First-principles data

Formula	Space group	System	Method	Remark	Average volume per atom [Å³/atom]	lab value
Ba3CaSb2O	P4/mmm, tetragonal	-	PBE	-	42.6	-
Ho2FeTcO6	I4/m	-	PBE+U	-	12.1	-
Zr2N2O	I4/mmm, tetragonal	-	PBE	-	18.0	-
C15b HfNi5	-	-	PBE	-	12.4	-
15R-zinc sulfide	-	-	PET-OMat-S+D3(BJ) (machine-learned potential)	-	19.5	volume 19.85 Å³/atom (15-layer polytype, diffraction)
hafnium niobium vanadium oxide (HfNbV2O8)	P2, monoclinic	NSP calculation	PBE	-	12.4	-
ordered PbSe0.5Te0.5	P3m1, trigonal	-	r2SCAN	-	40.1	-
NaLiAg2In4S8	C2, monoclinic	(001) plane strained biaxially by +4.5%	r2SCAN	-	25.9	-
CsCl-type LiAg	Pm-3m, cubic	-	MACE-MPA-0 (machine-learned potential)	-	16.1	volume 15.90 Å³/atom (diffraction)
ordered Hf0.75Zr0.25N	Pm-3m, cubic	-	PET-OMAD-S (machine-learned potential)	-	11.5	-
InGaPSb	R3m	-	PBEsol	-	26.9	-
intermetallic PtCu6	R-3m, rhombohedral	under 5 GPa pressure	GFN1-xTB (tight binding)	-	13.8	-
ordered Mg0.4Cd0.6Te	R3m, rhombohedral	uniaxial strain ε = +1% along [0001]	r2SCAN	-	34.8	-
GeSiCSn	P3m1, trigonal	-	PBEsol	-	18.3	-
cubic PbTiO3	Pm-3m	started as Pmmm	PBEsol	-	12.0	PbTiO3 (P4mm): volume 12.62 Å³/atom (298 K, diffraction)
ruthenium cobalt nickel silicide (RuCo3NiSi10)	Imm2, orthorhombic	-	r2SCAN	-	13.0	-
ordered Sn1.5Ge0.5C	C222_1, orthorhombic	-	MACE-MPA-0 (machine-learned potential)	-	20.1	-
strontium hafnium zirconium oxide (Sr2HfZrO6)	P4/mmm, tetragonal	-	r2SCAN	-	14.1	-
Cs2ClBr	R-3m	-	PET-MAD-S 1.6+D3(BJ) (machine-learned potential)	-	44.5	-
ordered Mg0.75Zn0.25O	P3m1, trigonal	-	rigid-ion Morse (force field)	-	12.0	-
intermetallic CsSr4	R-3m, rhombohedral	-	rev-vdW-DF2	-	60.2	-
indium gallium aluminum nitride (In2GaAlN4)	Pc, monoclinic	(001) plane strained biaxially by -1.6%	PBEsol	-	12.7	-
intermetallic Sc4Mn7Al	P-3m1, trigonal	-	r2SCAN	-	14.1	-
B1 zirconium nitride	-	(001) plane strained biaxially by +2%	PBE	-	12.5	unstrained ZrN (Fm-3m): volume 11.99 Å³/atom (diffraction)
barium lead titanium oxide (BaPbTi2O6)	Fm-3m, cubic	-	MACE-MPA-0 (machine-learned potential)	-	12.8	-
ruthenium silicide (Ru3Si2)	P-6m2, hexagonal	-	PBEsol	-	14.4	-
ordered SnS1.5Se0.5	P3m1, trigonal	under 4 GPa pressure	r2SCAN+D3(BJ)	-	21.5	-
L12 VPd3	-	-	revPBE	-	15.1	VPd3 (I4/mmm): volume 14.34 Å³/atom (diffraction)
cobalt palladium germanide (CoPdGe2)	P2_1, monoclinic	-	PET-OMat-S (machine-learned potential)	-	14.3	-
AgNS2	Imm2, orthorhombic	-	PBE+D3(BJ)	-	17.6	-
molybdenum cobalt nickel silicide (Mo2CoNiSi2)	R-3m, rhombohedral	(0001) plane strained biaxially by -1%	MACE-MPA-0 (machine-learned potential)	doubtful: it relaxed to a cell whose proportions differ from the given one's by over 8%	14.2	-
Zn6S5Te	Cm	-2% uniaxial strain along [100]	PET-OMAD-S (machine-learned potential)	-	20.4	-